alpha-AlLiO2 ((11-20) in-plane biaxial strain of +1.6%) was studied in HSE06@PBE, where its calculated smallest direct gap equals 8.034 eV.
Within LDA, rock-salt NaF in Fm-3m is found to have a volume of 12 Å³/atom. Experiment gives NaF (Fm-3m) a volume of 12.44 Å³/atom (303 K, diffraction).
B3 BeSe (uniaxially strained by -1.5% along [111]) was studied in PET-OMAD-S+D3(BJ) (machine-learned potential), where its mean lattice thermal conductivity at 300 K equals 122.5 W/(m K), its lattice thermal conductivity across the c axis at 300 K equals 122.0 W/(m K), its lattice thermal conductivity along the c axis at 300 K equals 123.7 W/(m K) and its mean lattice thermal conductivity at 300 K with a single isotope of each element equals 260.4 W/(m K).
Within LDA, cubic CdS in #216 ((111) in-plane biaxial strain of -2.25%) is found to have a mean electron effective mass of 0.12 m_e. As measured, unstrained CdS (hexagonal, P63mc) has an electron mass of 0.21 m_e.
brucite (MgH2O2) (pressurized to 6 GPa) was studied in r2SCAN+D4, where its volume equals 7 Å³/atom. When MgH2O2 (P-3m1) at ambient pressure is measured, the volume is 8.15 Å³/atom (diffraction).
Within PBEsol, SiSn in #186 ((0001) in-plane biaxial strain of +1.5%) is found to have a lowest optical phonon at the zone centre (negative if imaginary) of 46.03 cm⁻¹.
Within PBEsol, Cu6AuPt in #225 is found to have a density of 12.78 g/cm³, a mean distance to the nearest neighbour of 2.609 Å, a lattice constant a of 7.379 Å, a mean distance from Au to its 12 nearest neighbours of 2.609 Å and a mean distance from Pt to its 12 nearest neighbours of 2.609 Å.
Within PBEsol on HSE06 bands+SOC, GaBPSb in #156 ((0001) in-plane biaxial strain of +1.5%) is found to have a hole mobility at 300 K (mean over directions) of 1657 cm²/(V s), a hole mobility at 300 K (in the strained plane, on average) of 2139 cm²/(V s) and a hole mobility at 300 K (normal to the strained plane) of 693.6 cm²/(V s).
Within GFN1-xTB (tight binding), cubic BAs in F-43m (+3% uniaxial strain along [111]) is found to have a mean electron effective mass of 0.36 m_e.
Within PBE, TaNbC2 in P-6m2 is found to have a density of states within about 0.2 eV of the Fermi level of 0.450 states/eV per atom and a mean Fermi velocity of 5.910 10⁵ m/s.
fluorite-type CoSi2 (pressurized to 4 GPa) was studied in PBEsol, where its lattice constant a equals 5.278 Å, its density equals 5.201 g/cm³, its mean distance to the nearest neighbour equals 2.285 Å, its shortest distance from Si to its first shell of neighbours equals 2.285 Å, its longest distance from Si to its first shell of neighbours equals 2.285 Å and its change in volume equals -1.951 %. Measurements on CoSi2 (cubic, Fm-3m) at ambient pressure find a density of 4.95 g/cm³. Measurements on CoSi2 (fluorite type, Fm-3m) at ambient pressure find a = 5.376 Å.
C in Fd-3m was studied in PBE, where its hole mass (harmonic mean over directions) equals 0.346 m_e. In the lab, C (Fd-3m) shows a hole mass of 1.1 m_e (diamond, single crystal, 1e+16 carriers per cm³, 300 K, type IIb, p-type, optical).